DFT results

## monoclinic Cr2ZrS4 (space group C2/m, no. 12), spins ferromagnetic
vdW-DF2 results
density of electronic states g(E) within roughly 0.4 eV on either side of the Fermi level: 0.590 states/eV per atom
spin polarization near the Fermi level: 11.19 %
maximum local spin moment: 2.881 μB

## hexagonal YNi4B (space group P6/mmm, no. 191)
BLYP results
density of electronic states g(E) within roughly 0.4 eV on either side of the Fermi level: 0.566 states/eV per atom

## monoclinic Ti3NbAl8 (space group Cm, no. 8)
LAK results
density of electronic states g(E) within roughly 0.4 eV on either side of the Fermi level: 0.386 states/eV per atom

## monoclinic Hg4Sn4S2Te5Se (space group P2/m, no. 10)
LAK results
density of electronic states g(E) within roughly 0.4 eV on either side of the Fermi level: 0.341 states/eV per atom

## rhombohedral Co3PtPd (space group R3m, no. 160), spins alternating (11-20) planes
GGA-PBEsol results
density of electronic states g(E) within roughly 0.4 eV on either side of the Fermi level: 1.911 states/eV per atom
maximum local spin moment: 1.576 μB

## HfTa3Nb3C7 (space group R3m)
GGA-PBEsol results
density of electronic states g(E) within roughly 0.4 eV on either side of the Fermi level: 0.312 states/eV per atom

## monoclinic SnPbCd6Se6Te2 (space group Pm, no. 6), on the lattice of SnPbGe6Se6Te2
r²SCAN results
density of electronic states g(E) within roughly 0.4 eV on either side of the Fermi level: 0.115 states/eV per atom

## rhombohedral ordered In2Se0.5S0.5 (space group R-3m, no. 166), at 1 GPa
OFR2 results
density of electronic states g(E) within roughly 0.4 eV on either side of the Fermi level: 0.339 states/eV per atom

## FeSb2O6 (space group P42/mnm)
r²SCAN results
density of electronic states g(E) within roughly 0.4 eV on either side of the Fermi level: 0.148 states/eV per atom
spin polarization near the Fermi level: -81.45 %
maximum local spin moment: 3.759 μB

## monoclinic Sr2W3O8 (space group C2/m, no. 12), -1.2% biaxial strain in the (010) plane
vdW-DF-cx results
density of electronic states g(E) within roughly 0.4 eV on either side of the Fermi level: 0.135 states/eV per atom

## tetragonal CrCoNi6 (space group I4/mmm, no. 139)
GGA-PBEsol results
density of electronic states g(E) within roughly 0.4 eV on either side of the Fermi level: 1.420 states/eV per atom
spin polarization near the Fermi level: -41.72 %
maximum local spin moment: 2.043 μB

## tetragonal Ir3NiSi2 (space group I-42d, no. 122)
vdW-DF-cx results
density of electronic states g(E) within roughly 0.4 eV on either side of the Fermi level: 0.643 states/eV per atom

## tetragonal Cr2Ru5Rh5 (space group P4mm, no. 99), P4mm order with 62% unlike pairs
v2-sregTM results
density of electronic states g(E) within roughly 0.4 eV on either side of the Fermi level: 1.135 states/eV per atom

## tetragonal BaMn2Ge2 (space group I4/mmm, no. 139), spins ferromagnetic
vdW-DF2 results
density of electronic states g(E) within roughly 0.4 eV on either side of the Fermi level: 0.772 states/eV per atom
spin polarization near the Fermi level: -31.08 %
maximum local spin moment: 2.425 μB
experimental value: BaMn2Ge2 (I4/mmm): ordered moment = 3.6 μB (for Mn, roughly, at 2 K, by neutron diffraction)

## hexagonal TiCo6Ge6 (space group P6/mmm, no. 191), -1% uniaxial strain along [11-20]
GGA-PBEsol results
density of electronic states g(E) within roughly 0.4 eV on either side of the Fermi level: 0.791 states/eV per atom
E_strained − E_unstrained: 1.172 meV per atom
σ_uniaxial (tensile > 0): -2.835 GPa

## trigonal Sc3Au2Cu (space group P-3m1, no. 164)
OFR2 results
density of electronic states g(E) within roughly 0.4 eV on either side of the Fermi level: 0.741 states/eV per atom